Q: What does r²SCAN+D4 give for LiSrCuF6 (#149)?
A: The ΔEf is -2.91 eV/atom.

Task: estimate the PBEsol result for V2W (C2/m).
Answer: mean atomic volume 13.9 Å³/atom

Task: estimate the LDA result for CuPdNi2Ge2 (#99).
Answer: density of states N(E) averaged over approximately EF ± 0.2 eV 0.482 states/eV per atom

Q: What does PBEsol give for Sr2PbSnO6 (P21/c) (at 4 GPa)?
A: The lowest q = 0 optical phonon frequency ν_opt (minus sign if imaginary) is 79.80 cm⁻¹.

Task: estimate the HSE06 result for SnWPt2S4Se4 (#12).
Answer: calculated energy band gap 0.00 eV

Task: estimate the HSE06 result for Sc7In (#225).
Answer: density of states N(E) averaged over approximately EF ± 0.2 eV 0.570 states/eV per atom

Task: estimate the r²SCAN50 result for SC16 GaAs (#205) (+3% strain along [001], no Poisson relaxation).
Answer: E(ε) − E(0) 9.515 meV atom⁻¹ and uniaxial tensile stress (negative in compression) 4.772 GPa

Q: What does optPBE-vdW give for CsRbBr2F2 (#107)?
A: The lowest q = 0 optical phonon frequency ν_opt (minus sign if imaginary) is 34.95 cm⁻¹.

Q: What does rVV10 give for CaGaSi (Pmmm) (remark: doubtful: it includes the strain energy of another functional's geometry)?
A: The ΔEf is -0.41 eV/atom.

Task: estimate the HSE06 result for Pb2GeSi5 (#156) (with the lattice vectors of Sn2GeSi5).
Answer: density of states N(E) averaged over approximately EF ± 0.2 eV 0.094 states/eV per atom

Task: estimate the r2SCAN result for AuCu I (-2.4% [001] uniaxial strain) (remark: doubtful: the k-mesh, or the interpolation on it, may be too coarse).
Answer: a-axis lattice constant 2.841 Å, length of lattice vector c 3.599 Å, d_max from Cu to its first coordination shell 2.841 Å and average transverse strain 1.205 %
In the lab, unstrained AuCu (P4/mmm) shows a = 2.8, c = 3.67 Å (diffraction).

Task: estimate the rev-vdW-DF2 result for Tl2PdClBr3 (#38).
Answer: mean atomic volume 33.5 Å³/atom

Task: estimate the HSE06 result for TiTaCu2 (P-6m2).
Answer: mean atomic volume 15.1 Å³/atom

Task: estimate the HSE06 result for V2MoMn (#216).
Answer: lowest q = 0 optical phonon frequency ν_opt (minus sign if imaginary) 247.9 cm⁻¹

Task: estimate the HSE06 result for PtIn2 (Fm-3m) (+1.5% shear strain between [110] and [001]) (remark: without LO-TO splitting).
Answer: ω_max(Γ) 139 cm⁻¹

Q: What does HSE06 give for Sc6ZnHg2Al3 (#65)?
A: The density of states N(E) averaged over approximately EF ± 0.4 eV is 0.448 states/eV per atom, the frequency of the highest optical mode at Γ in the computed cell is 301.2 cm⁻¹ and the formation energy referenced to the P4/mmm phases of Sc2ZnAl and Sc2HgAl is 3.811 meV atom⁻¹.